Crystal	Symmetry	System	Theory	Remark	Result	experiment
Cs2PtCl2Br2	Pmm2, orthorhombic	-1% biaxial strain in the (001) plane	PBEsol	-	mean atomic volume 37.6 Å³ per atom	-
SiS2	Fdd2, orthorhombic	-	DD-RSH-CAM	-	calculated bandgap energy 5.17 eV	-
Ba2Te2SeS	P1, triclinic	+2.4% biaxial strain in the (001) plane, other dimensions held	PBEsol	-	lowest q = 0 optical phonon frequency ν_opt (minus sign if imaginary) 29.43 cm⁻¹	-
CrIrS	Cmcm, orthorhombic	-	vdW-DF2	-	density of states N(E) averaged over approximately E_F ± 0.2 eV 0.599 states/eV per atom	-
TaNbF8	Cmmm, orthorhombic	-	MS0	doubtful: the gap is so narrow that the bands may be inverted	electron band mass 0.44 m_e	-
h-MgO	P63/mmc	+0.75% biaxial strain in the (11-20) plane	PBEsol on HSE06 bands + SOC	-	isotropically averaged electron mobility μ_e at 300 K 248.1 cm²/Vs; 300 K electron mobility averaged within the strain plane 242.0 cm²/Vs; μ_n (300 K, normal to strain plane) 260.4 cm²/Vs	unstrained MgO (rocksalt, Fm-3m): electron mobility = 10 cm²/(V s) (300 K, Hall mobility)
TaNbSi	Fmmm	-	HSE06	-	mean atomic volume 16.1 Å³ per atom	-
Au3Pd2In	P-6m2, hexagonal	-	PBEsol	-	lowest q = 0 optical phonon frequency ν_opt (minus sign if imaginary) 36.96 cm⁻¹	-
LiGeP	P3m1, trigonal	-	LDA	-	electron band mass 0.41 m_e	-
InAlSe2	C2/m, monoclinic	-	HSE06	-	lowest q = 0 optical phonon frequency ν_opt (minus sign if imaginary) 15.04 cm⁻¹	-
MoIrGeSi	Cmmm	-	HSE06	-	mean atomic volume 13.8 Å³ per atom	-
Ba3Ga2WO9	P-3m1	-	PBEsol	doubtful	hole effective mass (harmonic mean over directions) 1.236 m_e	-
Zn4SSeTe2	Cm, monoclinic	-	HSEsol	-	lowest q = 0 optical phonon frequency ν_opt (minus sign if imaginary) 50.66 cm⁻¹	-
Ir2BiSbP2	P21	-	HSE06	-	mean atomic volume 18.9 Å³ per atom	-
ScPtPd2	P4/mmm	-	rev-vdW-DF2	-	mean atomic volume 15.8 Å³ per atom	-
InGa3Te3S	P3m1, trigonal	at 1 GPa	r2SCAN+D3(BJ)	without LO-TO splitting	top zone-centre optical mode 297 cm⁻¹	-
LaScPt2Zn	I-4m2	-	PBEsol	-	density of states N(E) averaged over approximately E_F ± 0.2 eV 0.704 states/eV per atom; G_Hill 19.99 GPa; E_Hill 56.63 GPa; c11 131.0 GPa; c12 100.9 GPa; c13 94.38 GPa	-
RhNiP	F-43m, cubic	-	PBEsol	-	c44 65.05 GPa; ν_VRH 0.366; longitudinal acoustic velocity (polycrystalline average) 6.192 km/s; aggregate shear-wave velocity V_S 2.846 km/s; Debye temperature from elastic constants 408.9 K	-
SnGe3Pb8	P3m1, trigonal	-	HISS+SOC	-	calculated bandgap energy 0.00 eV	-
A15 V3Ga	Pm-3n, cubic	-	HSE06	without LO-TO splitting	top zone-centre optical mode 267 cm⁻¹	-
Rb4Li4TeSe3	I4mm, tetragonal	-	HSE06	-	highest Gamma-point phonon wavenumber of the calculated cell 358.4 cm⁻¹; ΔH_mix relative to RbLiTe (P4/nmm) and RbLiSe (P4/nmm) 9.963 meV/atom	-
TeSe3O	P1, triclinic	+1% biaxial strain in the (010) plane	r2SCAN+D3(BJ)-ATM	-	calculated bandgap energy 1.38 eV	-
La2Ge2Se	R-3m, rhombohedral	-	LDA	-	density of states N(E) averaged over approximately E_F ± 0.2 eV 0.357 states/eV per atom	-
CuAg2Al3O6	C2/m	-	HSE06+BSE	-	index of refraction at 589 nm (excitons included) 2.458	-
CdZrPbO5	P-1, triclinic	-	PBEsol	-	Debye temperature from elastic constants 334.3 K	-
β-ZrSi	-	+2.4% uniaxial strain along [010]	HISS	-	mean atomic volume 17.6 Å³ per atom	unstrained ZrSi (Cmcm): volume = 17.49 Å³/atom (diffraction)
Zr2TiNi	P4/mmm, tetragonal	-	PBEsol	-	c13 109.0 GPa; c33 140.9 GPa; c44 60.24 GPa; ν_VRH 0.344; longitudinal acoustic velocity (polycrystalline average) 5.167 km/s; aggregate shear-wave velocity V_S 2.517 km/s	-
layered perovskite Rb2MgF4	-	+3% uniaxial strain along [100], other dimensions held	r2SCAN	-	E(ε) − E(0) 3.731 meV/atom; tension-positive uniaxial stress 2.351 GPa	-
K2CdThTeS3	Pm, monoclinic	-	r2SCAN	-	hole effective mass (harmonic mean over directions) 0.580 m_e; highest Gamma-point phonon wavenumber of the calculated cell 277.8 cm⁻¹; ΔH_mix relative to K2CdThTe4 (P2/m) and K2CdThS4 (P2/m) -9.203 meV/atom	-
Ti3FeAl4	P4/mmm, tetragonal	-	AM05	-	density of states N(E) averaged over approximately E_F ± 0.2 eV 0.977 states/eV per atom	-
NbGe	P63/mmc	on the lattice of HfGe	PBEsol	-	resistivity–mean free path product in the basal plane 9.385 10⁻¹⁶ Ω m²; c-axis resistivity scaling figure of merit (ρ_0λ) 6.303 10⁻¹⁶ Ω m²	-
NaRa2O6Br	Fm-3m, cubic	-1.5% biaxial strain in the (001) plane, other dimensions held	HSE06	-	calculated direct gap E_g,dir 2.926 eV	-